trigonal Ba2H3I (#164) by SevenNet-0 (machine-learned potential) -> formation energy -1.0 eV/atom
tetragonal BaSr3AsBiO (#107) by HISS -> bulk elastic modulus 42 GPa
tetragonal AgGa3P2Se2 (#115) by vdW-DF3-opt1 -> effective mass of electrons 0.06 m_e
orthorhombic Ca2AgAu (#38) by r2SCAN -> electronic density of states near the Fermi level (within about 0.2 eV) 0.571 states/eV per atom, mean Fermi velocity ⟨vF⟩ 5.272 10⁵ m/s, free-carrier plasma energy averaged over all directions 4.747 eV, ⟨ρλ⟩ (orientational average) 14.35 10⁻¹⁶ Ω m²
orthorhombic Cu6SnWSe4S4 (#44) by HSE06 (remark: without LO-TO splitting) -> highest optical phonon frequency at Γ 442 1/cm
rhombohedral ordered PbS0.8Te0.2 (#166), (11-20) biaxial strain, ε = -1% by r2SCAN (remark: without LO-TO splitting) -> highest optical phonon frequency at Γ 232 1/cm
hexagonal Pd3Cu (#194) by LDA (VWN) -> electronic density of states near the Fermi level (within about 0.2 eV) 1.113 states/eV per atom
Zn2RhCu (P4mm) by TPSS -> electronic density of states near the Fermi level (within about 0.2 eV) 0.420 states/eV per atom, mean Fermi velocity ⟨vF⟩ 5.369 10⁵ m/s
tetragonal ordered Hf0.5Zr0.5Ag (#99) by optB88-vdW -> electronic density of states near the Fermi level (within about 0.2 eV) 0.553 states/eV per atom, mean Fermi velocity ⟨vF⟩ 4.714 10⁵ m/s
tetragonal Cd5OSe4 (#119) by HSE06 -> calculated direct band gap 1.203 eV
trigonal In2B4As3N3 (#156) by PET-OMAD-S (machine-learned potential) -> formation energy -0.1 eV/atom
CoSn (P21/m), on the lattice of AuSn by PBEsol -> magnetic moment 0.7 Bohr magnetons per atom
orthorhombic Bi2SiO5 (#36), under +1.2% shear between [001] and [010] by r2SCAN -> E_strained − E_unstrained 0.304 meV per atom, shear stress τ 0.585 GPa
Y2Cu2GeSn (P3m1) by HSE06 -> electronic density of states near the Fermi level (within about 0.2 eV) 0.111 states/eV per atom
Mg2NiCu3 (R-3m) by r2SCAN (remark: without LO-TO splitting) -> highest optical phonon frequency at Γ 321 1/cm
BeMg3SeTeS2 (Cm), -1.6% uniaxial strain along [010] by PBEsol -> average volume per atom 23 A^3/atom
Cu2MgSiS4 (I-42m) by PBEsol -> average volume per atom 18 A^3/atom; vs measured: Cu2MgSiS4 (Pmn21): volume 18.83 Å³/atom (293 K, diffraction)
TlSiS3 (P-31m) by rVV10 -> lowest zone-center optical phonon frequency (negative if imaginary) 22.65 1/cm
LaRhGe (P-6m2), on the lattice of LaNiGe by r2SCAN -> electronic density of states near the Fermi level (within about 0.2 eV) 0.836 states/eV per atom, mean Fermi velocity ⟨vF⟩ 3.618 10⁵ m/s, free-carrier plasma energy averaged over all directions 4.431 eV, ħω_p,ab 4.885 eV, Drude plasma energy ħω_p along the c axis 3.342 eV, ⟨ρλ⟩ (orientational average) 12.72 10⁻¹⁶ Ω m²
orthorhombic Na2LiBrI2 (#63) by HSE06 -> calculated band gap 4.8 eV
rhombohedral PdNi2Ge4 (#166), (0001) biaxial strain, ε = +3% by PBEsol -> electronic density of states near the Fermi level (within about 0.2 eV) 0.355 states/eV per atom, E_strained − E_unstrained 20.86 meV per atom, average in-plane stress (σxx + σyy)/2 (tensile > 0) 7.043 GPa
trigonal Sn3Ge4C (#156) by vdW-DF3-opt1 -> electronic density of states near the Fermi level (within about 0.2 eV) 0.119 states/eV per atom
rhombohedral CuSbF6 (#148) by HSE06 -> magnetic moment 0.0 Bohr magnetons per atom
monoclinic FeCo2Pt6Ni3 (#12) by r2SCAN -> electronic density of states near the Fermi level (within about 0.4 eV) 0.732 states/eV per atom, DOS spin polarization near EF -56.75 %, largest atomic spin magnetic moment 3.465 Bohr magnetons, mixing energy relative to FePt2Ni and CoPt2Ni in the P4/mmm structure 4.848 meV per atom
trigonal HfTi3S3Se5 (#156) by HSE06+D3(BJ) (remark: without LO-TO splitting) -> highest optical phonon frequency at Γ 380 1/cm
rhombohedral ordered GeS0.25Se0.75 (#166) by HSE06 -> formation energy -0.1 eV/atom
NbTiGeSi3 (C2) by PET-OMat-S (machine-learned potential) -> bulk elastic modulus 147 GPa
tetragonal LaY4Cu (#123) by PBEsol -> lowest zone-center optical phonon frequency (negative if imaginary) 53.39 1/cm, phonon-induced electrical resistivity parallel to the basal plane at 300 K 72.94 uOhm cm, phonon-limited electrical resistivity ρc at 300 K 230.5 uOhm cm, EPC constant λ 1.018, 300 K electron mean free path 1.513 nm
rhombohedral GeSe2 (#166), with the lattice vectors of HfSe2 by rev-vdW-DF2 (remark: without LO-TO splitting) -> highest optical phonon frequency at Γ 248 1/cm
rhombohedral MnCoF6 (#148) by r2SCAN (remark: not the ground state) -> formation energy -2.5 eV/atom
SnSiO4 (Cmmm), at 15 GPa by rigid-ion Morse (force field) -> average volume per atom 10 A^3/atom
PdIn2 (I4/mcm) by HSE12 -> average volume per atom 21 A^3/atom